DFT results

Si3Ge5O16 (P1), pressure: 1.5 GPa; DFT-r2SCAN; largest Si–ligand distance in the first coordination shell: 1.634 Å; relative change in volume ΔV/V_0: -1.905 %
BeHg2SSe2 (Imm2); PET-OMAD-S (machine-learned potential) (remark: without LO-TO splitting); ω_max(Γ): 477 cm^-1
Zn3Ga2Se6 (R3), under biaxial strain of +2% in the (10-10) plane, other dimensions fixed; DFT-HSE06; calculated VBM–CBM gap: 2.14 eV
BaCaMg4As4 (Cmmm); AK13; median optical transition energy E_med: 4.493 eV
Zr4RhPdP2 (Pm); DFT-r2SCAN; mean density of states in a window of roughly ±0.2 eV centred on E_F: 0.618 states/eV per atom
LiNbRhTl (F-43m); DFT-r2SCAN; heat of formation: -0.22 eV atom⁻¹
cubic Ba2BiTaO6 (Fm-3m), pressure: 10 GPa; DFT-HSE06; electron effective mass: 0.82 m₀
PdB2F8 (C2/m); rev-vdW-DF2; lattice constant c: 4.791 Å; theoretical density: 3.294 g/cm³; average nearest-neighbor distance ⟨d_NN⟩: 1.463 Å; ∠(a, c) of the conventional cell: 107.8 deg
LuScTa2O8 (P2), ε_biax = -0.75% in the (100) plane; MACE-MPA-0 (machine-learned potential); strain energy E_s: 0.874 meV per atom; average in-plane stress (σ_xx + σ_yy)/2 (tensile > 0): -1.515 GPa
Ir2Co3PtAl2 (Pmmm), under biaxial strain of +1% in the (001) plane, other dimensions fixed; DFT-HSE06; magnetic moment: 0.88 Bohr magnetons per atom
double perovskite Cs2NaTbCl6; r²SCANh; calculated VBM–CBM gap: 3.99 eV [experiment: Cs2NaTbCl6 (Fm-3m): optical gap = 5.08 eV (nanostructure, UV-vis absorption)]
In2Al3NP4 (R3m), using the Ga2Al3NP4 cell parameters; DFT-HSE06; calculated VBM–CBM gap: 0.60 eV
Sr3HfFeRuO9 (P3m1); DFT (LDA); mean density of states in a window of roughly ±0.4 eV centred on E_F: 0.364 states/eV per atom; spin polarisation in the vicinity of the Fermi level: -9.87 %; highest spin moment of any atom: 1.481 μB
BaSeP2O8 (C2/m), ε_biax = -4.5% in the (001) plane; DFT-r2SCAN; V/N: 13.0 Å^3/atom
Ti5Ni4Pt (P4/mmm); r²SCAN+rVV10; V/N: 13.6 Å^3/atom
LiSc2OsO6 (P21/c); SevenNet-0 (machine-learned potential); V/N: 11.0 Å^3/atom